{"compound": "orthorhombic CeSi", "space_group": "Pnma, orthorhombic", "system": "+0.8% strain applied along the [010] axis", "observed": "CeSi (Pnma): a = 8.301, b = 3.966, c = 5.965 Å (295 K, neutron powder diffraction, on the paper's own axes); unstrained CeSi (Pnma): density 5.67 g/cm³ (X-ray density)", "method": "DFT-PBEsol", "a-axis length [Å]": 8.069, "lattice parameter b [Å]": 3.865, "lattice constant c [Å]": 5.730, "theoretical density [g/cm^3]": 6.252, "average nearest-neighbor distance [Å]": 2.727, "distance from cerium to the closest atom in its first coordination shell [Å]": 2.994}